First-principles data

compound  symmetry  functional  formation energy [eV/atom]  experiment
LiMn2O2(PO4)2  P1  r2SCAN+U  -2.1  -
C2H12FeN10O6  P-1  r2SCAN+rVV10  -0.5  -
Au4Zn5Al  C2/m  r2SCAN meta-GGA  -0.2  -
C16H18Cl2N2Pd  P-1  r2SCAN+rVV10  -0.1  -
Ca2FeZnN  P4/mmm  r2SCAN meta-GGA  -0.5  -
YRh4ZnGa2  P4/mmm  r2SCAN meta-GGA  -0.8  -
RhTi2Te4  C2/m  r2SCAN meta-GGA  -0.7  -
TiRhSi  P21/m  r2SCAN meta-GGA  -1.0  -
Ca2PtGe3  Cm  r2SCAN meta-GGA  -0.7  -
HfGa2  I41/amd  r2SCAN meta-GGA  -0.5  -
braunite (Mn7SiO12)  -  r2SCAN+U  -2.2  formation enthalpy = -4261 kJ/mol (braunite, powder, 298.15 K, phase equilibrium with third-law analysis)
Ra2FeWO6  I4/mmm  r2SCAN+U  -2.6  -
CaMgPdGa2  Imm2  r2SCAN meta-GGA  -0.6  -
Y5Cu2Te2  Cmce  r2SCAN+rVV10  -0.8  -
BiCu2F8  I222  r2SCAN+U  -2.0  -
KCl2F8  I422  r2SCAN meta-GGA  -1.1  -
KY3F10-type KYb3F10  -  r2SCAN meta-GGA  -4.0  -
Ir5CuAl4  P4/mmm  r2SCAN meta-GGA  -0.8  -
Sc3Rh2Ge3  Cmcm  r2SCAN meta-GGA  -1.0  -
Cs2Ce2HfS6  C2/m  r2SCAN+rVV10  -2.0  -
Y2RuZn16  R3m  r2SCAN meta-GGA  -0.3  -
LiCeSb2  P4/nmm  r2SCAN+rVV10  -1.0  -
Cs3MnZr7Cl20  R-3c  r2SCAN+rVV10  -2.1  -
CaLa2Au3  P4/mmm  r2SCAN meta-GGA  -0.8  -
Rb2CO3  P21/c  r2SCAN meta-GGA  -1.9  formation enthalpy = -273.22 kcal/mol (298 K)
MnCo5Ga4  P4/mmm  r2SCAN meta-GGA  -0.2  -
MgPtAuZn  I-4m2  r2SCAN meta-GGA  -0.6  -
CdI2-type TiCl2  -  r2SCAN+U+rVV10  -1.9  formation enthalpy = -515 kJ/mol (CdI2 type)
Ir5ZnAl4  P4/mmm  r2SCAN meta-GGA  -0.9  -
BaCu3S3  Pm-3n  r2SCAN meta-GGA  -0.9  -
La3FeZn  C2/m  r2SCAN meta-GGA  0.0  -
AgGa5Se8  P-42m  r2SCAN+rVV10  -0.6  -